Formula & Symmetry & System & Theory & Remark & Result & observed \\
\hline
TiPBr & - & neutral P antisite on the Ti site in a sheet, 36 atoms per supercell & LDA & doubtful & workfunction 4.78 eV & - \\
VCo2Al & Fm-3m & (110) surface, 4.0 Å film & PBEsol & - & net magnetization 0.00 μB/atom & - \\
V2Mo8Ge3Si3 & C2 & neutral Ge-on-Si antisite (next to 2 Ge and 8 Mo), 32-atom cell & PBE & - & N(E) within ~0.4 eV of EF 0.644 states/eV per atom & - \\
zinc-blende GaP & F-43m & neutral Ga vacancy, 32-atom cell & PBE & doubtful: the moment doesn't fit the electron count, so bands are partly filled on this k-mesh & total spin moment ms of the cell 1.887 Bohr magnetons; max. atomic spin moment ms 0.157 Bohr magnetons & - \\
(0001) hexagonal Sc₃Al surface & P6₃/mmc, no. 194 & slab thickness = 9.9 Å & LDA & - & N(E) within ~0.2 eV of EF 1.714 states/eV per atom & - \\
(100) orthorhombic PdNiSi₂ surface & Pmn2₁, no. 31 & slab thickness = 6.8 Å & PBE & - & workfunction 4.61 eV & - \\
hexagonal BiTeCl (bismuth telluride chloride) & P6₃mc, no. 186 & 2D sheet, 1-layer & PBE+D3 & doubtful & electron affinity (EA) 4.12 eV & - \\
tetragonal Li₃PSe₄ (lithium tetraselenophosphate) & I4̄2m, no. 121 & - & LDA & - & Debye temperature from elastic constants 192.8 K & - \\
wurtzite AlN & P63mc & - & r2SCAN & - & theoretical band gap Eg 4.73 eV & band gap 6.2 eV (2H, direct) \\
HfSSe & - & sheet & PBEsol & - & me* 0.30 m_0 & - \\
SnS2 & Fd-3m & (001) surface, 7.8 Å film & PBEsol & - & valence band maximum below the vacuum level 6.00 eV & SnS2 (2H polytype, hexagonal layered, P-3m1): ionisation energy 6.44 eV (single crystal, (001) face, 300 K, XPS valence band and secondary electron cut-off) \\
hexagonal NbWTe₄ & P6̄m2, no. 187 & - & MS2 & - & N(E) within ~0.4 eV of EF 0.464 states/eV per atom & - \\
(110) orthorhombic KFe₂S₃ surface & Cmcm, no. 63 & slab thickness = 13.3 Å & LDA & doubtful: it includes the strain energy of another functional's geometry & specific surface energy 0.27 J/m² & - \\
(110) β-silicon carbide surface & - & 6.2 Å thick hydrogen-passivated film & PET-OMat-S (machine-learned potential) & - & γ (relative to bulk and molecular H₂) -0.190 J/m² & - \\
rhombohedral ordered InP₀.₅As₀.₅ & R3m, no. 160 & - & HSE06 & - & theoretical width of the largest electronic gap close to EF 0.702 eV; theoretical electronic gap between occupied and empty levels 0.702 eV & - \\
InSb (indium(III) antimonide) & - & (110)-oriented surface, slab thickness = 9.2 Å & rev-vdW-DF2 & - & valence band maximum below the vacuum level 4.71 eV & ionisation energy 4.77 eV (single crystal, (110) face, photoelectric threshold) \\
trigonal MgSnN₂ (magnesium tin nitride) & P3m1, no. 156 & neutral Mg vacancy, biaxial ε∥ = -2% on (0001), 36 atoms/cell & r2SCAN+rVV10 & - & total spin moment ms of the cell 2.074 Bohr magnetons; max. atomic spin moment ms 0.435 Bohr magnetons & - \\
triclinic Ga₂Al₃As₃Sb₂ & P1, no. 1 & neutral As interstitial, 30 atoms per supercell & PBEsol & - & maximum host-atom displacement 1.425 Å & - \\
monoclinic ZnTiAs₂S₈ & C2, no. 5 & P replacing S (site 1 of 4), with 12.5% phosphorus & LDA & - & theoretical electronic gap between occupied and empty levels 0.000 eV & - \\
h-magnesia & P6₃/mmc, no. 194 & neutral Mg vacancy, O-rich environment, 32 atoms per supercell & PBE & - & E_f 2.92 eV & - \\
orthorhombic TiWSi₄ & F222, no. 22 & - & PET-OMat-S (machine-learned potential) & - & lowest ω_opt(Γ) (< 0 if imaginary) 170.5 cm-1 & - \\
(010) orthorhombic ZrTiW₂N₂ surface & Amm2, no. 38 & slab thickness = 3.5 Å & r2SCAN & - & workfunction 4.48 eV & - \\
FeMo & Pm-3m & - & SevenNet-0 (machine-learned potential) & - & cell volume per atom 13.3 A^3/atom & - \\
β-Si3N4 & P63/m & neutral Si interstitial, 28-atom cell & PBEsol & - & maximum host-atom displacement 0.272 Å & - \\